{"compound": "hexagonal Zr₅Sb₃S", "space_group": "P6₃/mcm, hexagonal", "method": "r2SCAN+rVV10", "density [g/cm³]": 7.58, "energy above competing phases [meV/atom]": -11, "cohesive energy [eV/atom]": 5.70, "states at Fermi level [per eV per atom]": 0.51}
{"compound": "tetragonal Dy₄InSe₃", "space_group": "I4/mmm, tetragonal", "method": "r2SCAN+rVV10", "energy of formation [eV per atom]": -1.71}
{"compound": "triclinic Lu₁₅Bi₁₆ReO₄₈(011)", "space_group": "P1, triclinic", "method": "r2SCAN meta-GGA", "remark": "perhaps lowered by a distortion", "surface energy [J/m²]": 0.71}
{"compound": "SrPdAs", "space_group": "P63/mmc", "system": "(10-12) surface", "method": "r2SCAN meta-GGA", "work function [eV]": 3.81}
{"compound": "triclinic MgCdZnMnTi₄O₁₂", "space_group": "P1, triclinic", "method": "r2SCAN+U", "shear modulus [GPa]": 69, "Young's modulus [GPa]": 184}
{"compound": "orthorhombic BT4", "space_group": "Pmmn, orthorhombic", "method": "r2SCAN meta-GGA", "electronic permittivity": 5.21, "lowest optical vibration at Γ [cm⁻¹]": 48, "highest vibration at Γ, with the longitudinal shift [cm⁻¹]": 950}
{"compound": "chalcopyrite copper gallium ditelluride", "space_group": "I4̄2d, tetragonal", "system": "temperature: 300, carriers: holes, doping: 19", "method": "r2SCAN meta-GGA", "ratio of the best axis's peak power factor with holes at 300 K by AMSET to the worst axis's at that doping": 1.1, "peak figure of merit with holes at 300 K for an assumed lattice": 0.53, "holes' deformation potential [eV]": 2.4, "electronic permittivity, as AMSET was given it": 11.5}
{"compound": "trigonal Ge₃TeSe₂", "space_group": "P3̄m1, trigonal", "method": "rev-vdW-DF2", "net moment [μB per atom]": 0.00}
{"compound": "B1 hafnium mononitride", "method": "r2SCAN meta-GGA", "volume [Å³ per atom]": 11.6, "observed": "volume = 11.53 Å³/atom (diffraction)"}
{"compound": "tetragonal Fe₃Co₄Ga", "space_group": "P4/mmm, tetragonal", "system": "neutral Co monovacancy (V_Co)", "method": "r2SCAN meta-GGA", "change of the net moment by a vacancy [μB]": -2.83}
{"compound": "Ba2Ca2Bi3", "space_group": "C2/m", "method": "r2SCAN+rVV10", "density [g/cm³]": 5.80, "energy above competing phases [meV/atom]": 45, "cohesive energy [eV/atom]": 3.46}
{"compound": "orthorhombic Ce₄Ni₃Ga", "space_group": "Pmm2, orthorhombic", "method": "r2SCAN meta-GGA", "volume [Å³ per atom]": 22.1}
{"compound": "AgMg2GaS4", "space_group": "I-42m", "method": "a calculation of effective masses (r2SCAN on HSE06's structure, without spin-orbit coupling)", "holes' distance to the next band at their edge [eV]": 0.57}
{"compound": "orthorhombic Mg₂HgSe₃(110)", "space_group": "Cmc2₁, orthorhombic", "method": "r2SCAN meta-GGA", "ionization potential [eV]": 6.35}
{"compound": "tetragonal ordered Cd₀.₅Zn₀.₅Te", "space_group": "I4̄2d, tetragonal", "system": "interstitial Ag atom (Agᵢ)", "method": "r2SCAN+rVV10", "remark": "may include the filling of a band", "binding energy of one added Ag atom [eV]": -2.13}
{"compound": "monoclinic Hf₆C₅", "space_group": "C2/m, monoclinic", "system": "spin polarisation off", "method": "r2SCAN meta-GGA", "density [g/cm³]": 12.51, "cohesive energy [eV/atom]": 7.97, "states at Fermi level [per eV per atom]": 0.206}
{"compound": "Ni4Pt4Ga", "space_group": "I4/mmm", "system": "(110) surface", "method": "r2SCAN meta-GGA", "work function [eV]": 5.23}
{"compound": "orthorhombic La₂Sc₂O₅", "space_group": "Imma, orthorhombic", "system": "pH: 7", "method": "a Pourbaix diagram (r2SCAN, with tabulated energies of ions and oxides)", "driving force to decompose in water at pH 7 and 1.23 V [eV per atom]": 0.93, "share of its atoms other than O and H that dissolve or leave as gas at pH 7 and 1.23 V [%]": 50, "volume of the solids with oxygen that it turns into at pH 7 and 1.23 V, over its own": 0.5}
{"compound": "tetragonal AgZn₂GaS₄", "space_group": "I4̄2m, tetragonal", "method": "HSE06 hybrid DFT", "volume [Å³ per atom]": 20.8}
{"compound": "monoclinic gallium trifluoride(001)", "space_group": "C2/m, monoclinic", "method": "r2SCAN meta-GGA", "surface energy [J/m²]": 0.03}
{"compound": "rhombohedral RbBiO₃(0001)", "space_group": "R3̄, rhombohedral", "method": "r2SCAN meta-GGA", "surface energy [J/m²]": 0.21}
{"compound": "trigonal CuAlP₂Se₆", "space_group": "P312, trigonal", "method": "r2SCAN+rVV10", "exfoliation energy [meV/Å²]": 17.3}
{"compound": "tetragonal TiCo₄Ga₃(100)", "space_group": "I4/mmm, tetragonal", "method": "r2SCAN meta-GGA", "remark": "on (100), O next to Ti, H to Co and Ti", "barrier to splitting adsorbed H2O in r2SCAN [eV]": 0.41, "energy of H2O's fragments side by side in r2SCAN [eV]": -1.86, "transition-state energy for splitting H2O in r2SCAN [eV]": -0.458}
{"compound": "orthorhombic HfZr₄N₆", "space_group": "Cmcm, orthorhombic", "method": "GGA-PBEsol", "volume [Å³ per atom]": 11.9}